DFT results

Tl2TeCl6 (Fm-3m), -1% uniaxial strain along [001] / DFT-LDA / average volume per atom 25.6 Å3/atom; vs experiment: unstrained Tl2TeCl6 (Fm-3m): volume 28.68 Å³/atom (diffraction)
In4GaSb5 (Imm2) / PET-MAD-S 1.6 (machine-learned potential) / average volume per atom 33.7 Å3/atom
AuIn3 (C2/m) / GGA-PBEsol / average volume per atom 23.6 Å3/atom
face-centered cubic Hf / rSCAN / average volume per atom 22.3 Å3/atom; vs experiment: Hf (P63/mmc): volume 22.38 Å³/atom (diffraction)
CaZrMn2Co2 (Imm2), biaxially strained by +2% in the (001) plane / r²SCAN (remark: doubtful: it relaxed to a cell whose proportions differ from the given one's by over 8%) / average volume per atom 16.8 Å3/atom
LaScO3 (R-3c), at 2 GPa / DFT-LDA / average volume per atom 12.6 Å3/atom; vs experiment: LaScO3 (Pnma) at ambient pressure: volume 13.31 Å³/atom (diffraction)
Fe3CoPt3 (Cm) / EAM (force field) / average volume per atom 12.4 Å3/atom
β-Sn3N4 (P6_3/m) / r²SCAN+D3(BJ) / average volume per atom 16.5 Å3/atom
AgCu2Sn (Pmm2), -2.25% uniaxial strain along [001] / GGA-PBEsol / average volume per atom 15.3 Å3/atom
Ga8Se7S (P3m1), -1.2% biaxial strain in the (0001) plane / PBE+D3(BJ) / average volume per atom 23.6 Å3/atom
ordered W0.75Mo0.25O3 (P4), biaxially strained by -1% in the (100) plane / GGA-PBEsol / average volume per atom 13.3 Å3/atom
ordered Ge0.125Si0.875 (P-43m) / PET-OMAD-S (machine-learned potential) / average volume per atom 20.3 Å3/atom
KMgScN2 (P-4m2), uniaxially strained by +2.4% along [001] / r²SCAN / average volume per atom 19.6 Å3/atom
ordered Hf0.5Ti0.5O2 (R-3m) / optB88-vdW / average volume per atom 10.0 Å3/atom
Ca3CdF8 (Pm-3m) / PBE+D3(BJ) / average volume per atom 13.6 Å3/atom
VW2CN2 (P3m1), at 2 GPa / CHGNet 0.3.0 (machine-learned potential) (remark: doubtful: it relaxed to a cell whose proportions differ from the given one's by over 8%) / average volume per atom 11.7 Å3/atom
KLaTi2O6 (P4/mmm), biaxially strained by +1% in the (001) plane / PET-OMAD-S (machine-learned potential) / average volume per atom 12.2 Å3/atom
CuH2N (I-4), at 2 GPa / r²SCAN / average volume per atom 9.7 Å3/atom
CuAlW2O8 (C2/c) / GGA-PBEsol / average volume per atom 10.4 Å3/atom
ordered FeSe0.25Te0.75 (P4mm), uniaxially strained by -1.5% along [100] / PBE+D3(BJ) / average volume per atom 19.5 Å3/atom
AuCu I / PET-OMAD-S (machine-learned potential) / average volume per atom 14.2 Å3/atom; vs experiment: volume 14.39 Å³/atom (diffraction)
Al4P2BiSb (Pmm2), uniaxially strained by -2.4% along [010] / MACE-MPA-0 (machine-learned potential) / average volume per atom 25.2 Å3/atom
Mn5Pt2Pd3 (P2/m) / SevenNet-0 (machine-learned potential) / average volume per atom 15.2 Å3/atom
Ba2ZrTiSe6 (Pmm2), at 6 GPa / GGA-PBE / average volume per atom 25.5 Å3/atom
MgPt4Sn (F-43m) / GGA-PBE / average volume per atom 18.2 Å3/atom
Sr3CuFe2O6 (P4/mmm), +1.6% biaxial strain in the (001) plane / GGA-PBEsol / average volume per atom 13.1 Å3/atom
LaPb2TaO6 (C2/m), +3% biaxial strain in the (001) plane / MACE-MPA-0 (machine-learned potential) / average volume per atom 16.1 Å3/atom
CoCuAl4 (R-3m) / PET-OMat-S (machine-learned potential) / average volume per atom 15.6 Å3/atom
KNbSe3 (R3m) / rSCAN / average volume per atom 27.6 Å3/atom
Pb2HfNbO6 (I4mm) / SevenNet-0 (machine-learned potential) / average volume per atom 14.2 Å3/atom
defect chalcopyrite CdAl2S4 (I-4) / GGA-PBEsol / average volume per atom 22.1 Å3/atom; vs experiment: volume 22.82 Å³/atom (diffraction)
normal spinel Mg2TiO4, at 5 GPa / GGA-PBEsol / average volume per atom 10.2 Å3/atom